DFT results

defect chalcopyrite mercury selenogallate, lattice parameters and atomic positions from r2SCAN+rVV10
functional: G0W0 from r²SCAN
computed lowest direct bandgap: 2.13 eV
measured: smallest direct gap 1.95 eV (thiogallate, 300 K, optical)

manganese dibromide (P-3m1, No. 164)
functional: HSEsol
computed lowest direct bandgap: 4.58 eV
measured: MnBr2 (P-3m1): band gap 5.1 eV (film, 2 layers, 1.7 K, scanning tunnelling spectroscopy)

Ba<sub>2</sub>TbNbO<sub>6</sub> (I4/m, No. 87)
functional: HSEsol
remark: 4f levels left out
computed lowest direct bandgap: 4.67 eV

alpha-tin(II) selenide (Pnma, No. 62), lattice parameters and atomic positions from r2SCAN+rVV10
functional: HISS
computed lowest direct bandgap: 1.49 eV
measured: smallest direct gap 1.2 eV (orthorhombic, 300 K)

corundum (aluminium oxide)
functional: r²SCAN0
computed lowest direct bandgap: 9.74 eV
measured: band gap 8.8 eV (α, direct)

cubic GeTe (Fm-3m)
functional: HSEsol
computed lowest direct bandgap: 0.32 eV

Tl6SI4 (P4/mnc)
functional: PBE0
computed lowest direct bandgap: 2.97 eV
measured: band gap 2.04 eV

silver metaniobate (Pbcm, No. 57), based on the r2SCAN crystal structure
functional: HSE06
computed lowest direct bandgap: 3.21 eV
measured: band gap 2.8 eV (polycrystal, UV-vis absorption)

K<sub>2</sub>CuNbS<sub>4</sub> (Fddd, No. 70)
functional: r²SCANh
computed lowest direct bandgap: 3.10 eV

Ca4PrO(BO3)3 (Cm)
functional: PBE0
remark: 4f levels left out
computed lowest direct bandgap: 6.78 eV

malayaite (CaSnSiO<sub>5</sub>)
functional: r²SCANh
computed lowest direct bandgap: 5.33 eV

Ag<sub>7</sub>PbP<sub>3</sub>S<sub>12</sub> (P2<sub>1</sub>/c, No. 14)
functional: PBE0
remark: it relaxed far from the starting structure
computed lowest direct bandgap: 3.54 eV

rutile SnO2 (P42/mnm)
functional: BEEF-vdW
computed lowest direct bandgap: 0.68 eV
measured: band gap 3.5 eV (n-type electrode)

dipotassium telluride (Fm-3m, No. 225), lattice parameters and atomic positions from r2SCAN+rVV10
functional: r²SCANh
computed lowest direct bandgap: 3.18 eV

manganese selenophosphate (R-3, No. 148)
functional: HSEsol
computed lowest direct bandgap: 2.45 eV
measured: band gap 2.29 eV (295 K, optical transmission)

Ta3N5 (Cmcm)
functional: HSE06, corrected for spin-orbit coupling
computed lowest direct bandgap: 2.48 eV

pyrite-type osmium(IV) sulfide, based on the r2SCAN crystal structure
functional: G0W0 from HSE06
computed lowest direct bandgap: 1.11 eV

Li<sub>2</sub>MoO<sub>3</sub>(TeO<sub>3</sub>) (P2<sub>1</sub>/c, No. 14)
functional: PBE0
computed lowest direct bandgap: 5.14 eV

BaNd<sub>2</sub>ZnO<sub>5</sub> (I4/mcm, No. 140)
functional: r²SCANh
remark: 4f levels left out
computed lowest direct bandgap: 4.56 eV

barite-type barium chromate(VI)
functional: RPBE
computed lowest direct bandgap: 2.92 eV
measured: band gap 2.63 eV

tetragonal thallium indium selenide (I4/mcm, No. 140)
functional: PBE0
computed lowest direct bandgap: 1.85 eV
measured: smallest direct gap 1.36 eV (TlSe type, single crystal, forbidden direct transition, extrapolated to zero pressure, optical absorption)

triclinic ruthenium tetraphosphide, based on the r2SCAN crystal structure
functional: B3LYP
computed lowest direct bandgap: 2.56 eV
measured: band gap 0.64 eV (h, triclinic, powder, 400 to 550 K, thermal gap, twice the resistivity activation energy, resistivity vs temperature)

rock-salt lithium iodide
functional: r²SCAN, corrected for spin-orbit coupling
computed lowest direct bandgap: 4.79 eV
measured: band gap 5.9 eV

perovskite barium zirconium trisulfide, lattice parameters and atomic positions from r2SCAN+rVV10
functional: LC-ωPBE
computed lowest direct bandgap: 6.33 eV
measured: band gap 1.92 eV (single crystal, 295 K, band-to-band photoluminescence)

ilmenite nickel titanium oxide, DFT+U geometry obtained with the r2SCAN functional
functional: HSE06
computed lowest direct bandgap: 4.29 eV

indium sesquitelluride (Imm2, No. 44), lattice parameters and atomic positions from r2SCAN+rVV10
functional: PBE0
computed lowest direct bandgap: 1.59 eV
measured: In2Te3 (F-43m): smallest direct gap 1.14 eV (298 K)

cubic perovskite calcium titanium trioxide
functional: PBE+D3
computed lowest direct bandgap: 2.37 eV
measured: CaTiO3 (orthorhombic perovskite, Pnma): smallest direct gap 3.5 eV (Gamma-Gamma, approximate)

PbB4O7 (Pmn21)
functional: optB86b-vdW
computed lowest direct bandgap: 4.94 eV

cotunnite-type CaH2 (Pnma)
functional: B3LYP
computed lowest direct bandgap: 5.47 eV

O3-lithium cobaltate
functional: LDA
computed lowest direct bandgap: 1.03 eV

HgIn2S4 (Fd-3m), on the r2SCAN structure
functional: G0W0 from HSE06
computed lowest direct bandgap: 1.96 eV
measured: smallest direct gap 1.75 eV (optical reflection)

Na3MoO4Cl (P4/nmm), on the r2SCAN structure
functional: B3LYP
computed lowest direct bandgap: 6.21 eV